Computed values

C5H9ErN2O8 (space group C2221) by r²SCAN+rVV10 shifted to the HSE06 gap → index of refraction for a-polarized light (589 nm) 1.62, refractive index n_b at 589 nm 1.64, n (E ∥ c, λ = 589 nm) 1.58
CaNb3O6 (space group No. 71) by r²SCAN → average electron effective mass 1.70 mₑ
C18H16Cl2N2O10 (space group No. 2) by r²SCAN+rVV10 → number of electrons in occupied 2p states per C atom 2.6, DOS-weighted average of E − E_VBM over occupied C 2p states -5.46 eV, number of electrons in occupied 1s states per H atom 0.7, DOS-weighted average of E − E_VBM over occupied H 1s states -5.84 eV, number of electrons in occupied 2p states per O atom 4.5, DOS-weighted average of E − E_VBM over occupied O 2p states -4.28 eV
Pd15CuIn4 (space group No. 123) by r²SCAN → minimum Pd–Cu interatomic distance 2.70 Å, distance between nearest palladium atoms 2.70 Å, minimum Pd–In interatomic distance 2.81 Å
Ba2TiO4 (space group No. 139) by r²SCAN → elastic shear modulus 57.8 GPa, Young's modulus (Y) 148 GPa, Poisson's coefficient ν 0.28, density 5.99 g cm⁻³, bulk modulus under hydrostatic loading 113 GPa, A_U 0.46 [experimental value: Ba2TiO4 (P21/c): density = 5.3 g/cm³ (pycnometric)]
KHgP3O9 (space group No. 19) by r²SCAN → volume 14 Å³/atom [experimental value: volume = 13.96 Å³/atom (diffraction)]
Y3Mg3Pd2Pt (space group No. 189) by r²SCAN → N(E_F) 0.76 per eV per atom
RbSnF5 (space group C2/c) by r²SCAN → calculated E_g^dir 5.81 eV, calculated fundamental gap including spin–orbit effects 5.82 eV
CsTaCl6 (space group No. 15) by r²SCAN+rVV10 → average Bader charge of Cs 0.89 e, average Bader charge of Ta 2.62 e, average Bader charge of Cl -0.59 e
Ra2NiPoO6 (space group No. 166) by r²SCAN+U → net spin moment 0.0 μB per atom
KVO(PO4) (space group No. 33) by r²SCAN+U → VBM offset between the two spin channels 1.39 eV, energy separation between the spin-up and spin-down conduction band minima 0.82 eV
Ni5ZnSe (space group P4/mmm) by r²SCAN (remark: metallic, and in good metals electrons carry most of the heat) → PBEsol Wiedemann-Franz electronic thermal conductivity κ_el at room temperature 27 W m-1 K-1, B/G ratio 2.50, v_l 5.54 km/s, transverse speed of sound 2.83 km/s, mean sound speed 3.17 km/s, T_D 412 K, minimum lattice thermal conductivity κ_min 1.2 W m-1 K-1
BaCd2SbAs (space group No. 156) by r²SCAN+rVV10 → calculated fundamental gap including spin–orbit effects 0.00 eV
CuMgPt2O6 (space group Cmmm) by r²SCAN → second-order elastic constant C11 338 GPa, second-order elastic constant C12 128 GPa, second-order elastic constant C13 107 GPa, second-order elastic constant C22 377 GPa, second-order elastic constant C23 153 GPa, second-order elastic constant C33 366 GPa
Tc3P (space group No. 121) by r²SCAN → real permittivity ε′ at 633 nm 1.5, imaginary part of the dielectric function at 633 nm 39
Mg2In5Ga2 (space group No. 2) by r²SCAN → worst-axis resistivity scaling figure of merit ρ_0 × λ 13.8 ×10⁻¹⁶ Ω m²